[r2SCAN+U] manganese dioxide (space group I4/m): volume per atom = 11.3 Å³/atom; vs expt.: volume 11.43 Å³/atom (diffraction)
[r2SCAN meta-GGA] TaRu5Si4 (space group P4/mmm): volume per atom = 13.0 Å³/atom
[r2SCAN meta-GGA] Sc5Sb3S (space group P63/mcm): volume per atom = 21.3 Å³/atom
[r2SCAN meta-GGA] rock-salt LaSb (space group Fm-3m), no spin: volume per atom = 35.3 Å³/atom; vs expt.: LaSb (Fm-3m): volume 33.93 Å³/atom (diffraction)
[r2SCAN+rVV10] Bi16O25 (space group I-42m): volume per atom = 16.2 Å³/atom
[r2SCAN meta-GGA] Y6Sb5 (space group C2/m): volume per atom = 31.6 Å³/atom
[r2SCAN meta-GGA] BaFe2H6 (space group P-31m), no spin: volume per atom = 10.0 Å³/atom
[r2SCAN+rVV10] CaCuAs (space group P6_3/mmc): volume per atom = 19.6 Å³/atom
[r2SCAN meta-GGA] gadolinium oxytelluride (space group I4/mmm): volume per atom = 19.8 Å³/atom; vs expt.: volume 19.67 Å³/atom (diffraction)
[r2SCAN meta-GGA] HfPtGa (space group P-62c): volume per atom = 17.2 Å³/atom
[r2SCAN meta-GGA] LuFeB4 (space group Pbam): volume per atom = 9.1 Å³/atom
[r2SCAN meta-GGA] TbAuGe (space group P6_3mc): volume per atom = 20.9 Å³/atom
[r2SCAN meta-GGA] B2 TiZn: volume per atom = 15.2 Å³/atom
[r2SCAN meta-GGA] La3SiN (space group Pnma): volume per atom = 25.3 Å³/atom
[r2SCAN meta-GGA] CuCd2InS4 (space group I-42m): volume per atom = 23.2 Å³/atom
[r2SCAN meta-GGA] ErAgSn (space group P-62m): volume per atom = 23.0 Å³/atom
[r2SCAN+rVV10] AgInTeSe (space group Cc): volume per atom = 30.4 Å³/atom
[r2SCAN meta-GGA] Cr5S8 (space group C2/m): volume per atom = 17.4 Å³/atom
[r2SCANh] wurtzite-derived Mg2SbN3 (space group Cmc21): volume per atom = 13.4 Å³/atom
[r2SCAN meta-GGA] Zn3Al2Se6 (space group R3): volume per atom = 23.9 Å³/atom
[r2SCAN meta-GGA] Tb11Ni4Zn9 (space group Cmmm): volume per atom = 20.9 Å³/atom
[r2SCAN meta-GGA] Mg2GaCr3S8 (space group R-3m): volume per atom = 19.0 Å³/atom
[r2SCANh] yttrium disulfide (space group P2_1/c): volume per atom = 20.2 Å³/atom
[r2SCAN+rVV10] spinel Y2MgS4 (space group Fd-3m): volume per atom = 24.4 Å³/atom